Calculated properties

ZnCo₆P₄ (P-6m2, no. 187) | PET-OMat-S (machine-learned potential) | average volume per atom 11.3 A^3/atom
WSe3 (Pbca) | PBE | average volume per atom 33.4 A^3/atom
ZrTi3Si4 (Pmmm), +1% uniaxial strain along [100] | SevenNet-l3i5 (machine-learned potential) | average volume per atom 15.7 A^3/atom
Cu₂GeP₂Cl₂ (Fmm2, no. 42) | PET-OMat-S (machine-learned potential) | average volume per atom 21.0 A^3/atom
Pb₆S₃Se₂Te (P2/m, no. 10) | PBEsol | average volume per atom 28.0 A^3/atom
Bi-2212 (Bi₂Sr₂CaCu₂O₈) (I4/mmm, no. 139) | PBE+D3(BJ) | average volume per atom 14.3 A^3/atom
NbN (Fm-3m), at 4 GPa | r2SCAN | average volume per atom 10.6 A^3/atom [experiment: NbN (Fm-3m) at ambient pressure: volume 10.57 Å³/atom (diffraction)]
Y₂GaAl₂N₅ (R3m, no. 160) | LDA | average volume per atom 13.1 A^3/atom
antifluorite K₂ReCl₆ | r2SCAN (remark: not the ground state) | average volume per atom 26.5 A^3/atom [experiment: volume 26.64 Å³/atom (diffraction)]
HfZrO₄ (P4/mmm, no. 123) | CHGNet 0.3.0 (machine-learned potential) | average volume per atom 11.1 A^3/atom
TiNiCuAl (P4mm, no. 99) | EAM (force field) (remark: doubtful: it relaxed to a cell whose proportions differ from the given one's by over 8%) | average volume per atom 14.4 A^3/atom
SiO2 (P6422), -1.5% uniaxial strain along [1-100] | PET-OMAD-S (machine-learned potential) | average volume per atom 13.8 A^3/atom [experiment: unstrained SiO2 (P6222): volume 13.23 Å³/atom (diffraction)]
osbornite (TiN) | PBEsol | average volume per atom 9.3 A^3/atom [experiment: volume 9.49 Å³/atom (diffraction)]
Ga₄PAsSb₂ (P3m1, no. 156) | PBE | average volume per atom 26.2 A^3/atom
WMoS₃Se (Cm, no. 8), +3% (100) biaxial strain | GFN1-xTB (tight binding) | average volume per atom 18.4 A^3/atom
ZrTiO₄ (Pmn2₁, no. 31) | PET-MAD-S 1.6 (machine-learned potential) | average volume per atom 18.9 A^3/atom
stannite-type Cu₂HgSiTe₄, -3.6% (001) biaxial strain | LDA | average volume per atom 26.6 A^3/atom
B20 RuGe (P2₁3, no. 198) | PBEsol | average volume per atom 14.1 A^3/atom
sphalerite ZnTe | PBEsol | average volume per atom 27.7 A^3/atom [experiment: volume 28.22 Å³/atom (diffraction)]
PtZn (P6₃/mmc, no. 194) | LDA | average volume per atom 15.8 A^3/atom [experiment: PtZn (P4/mmm): volume 14.40 Å³/atom (diffraction)]
AlIn₂GaO₆ (R3, no. 146) | MACE-MPA-0 (machine-learned potential) | average volume per atom 11.2 A^3/atom
Ga₃ScO₆ (Cm, no. 8), -1.2% (001) biaxial strain | MACE-MPA-0 (machine-learned potential) | average volume per atom 11.4 A^3/atom
Hf3Co3Ge2Si (P-62m) | PBEsol | average volume per atom 14.4 A^3/atom
Ge₂BiSbSe₅ (R3m, no. 160) | rev-vdW-DF2 | average volume per atom 26.3 A^3/atom
Co5Pd3 (Pm), -1% biaxial strain in the (100) plane | MEAM (force field) | average volume per atom 12.5 A^3/atom
wurtzite GaSb (P63mc), -1% biaxial strain in the (10-10) plane | r2SCAN | average volume per atom 28.4 A^3/atom
Y₂MnCoO₆ (P-6m2, no. 187), +1% (11-20) biaxial strain | SevenNet-l3i5 (machine-learned potential) (remark: not the ground state) | average volume per atom 12.9 A^3/atom
Cs2Zn3ZrF12 (R-3m) | r2SCAN | average volume per atom 17.0 A^3/atom
In₃AlGa₂P₃As₃ (P31m, no. 157), P31m configuration, 33% heteroatomic pairs | PBE | average volume per atom 25.0 A^3/atom
ScInN₂ (P3m1, no. 156), +3.6% (0001) biaxial strain | MACE-MPA-0 (machine-learned potential) | average volume per atom 15.4 A^3/atom
AuScSbCl (R3m, no. 160), under an applied pressure of 1.5 GPa | PBE | average volume per atom 25.9 A^3/atom
body-centered cubic Rb, +2% [001] uniaxial strain | r2SCAN+D3(BJ) | average volume per atom 92.2 A^3/atom [experiment: unstrained Rb (Im-3m): volume 88.23 Å³/atom (77 K, diffraction)]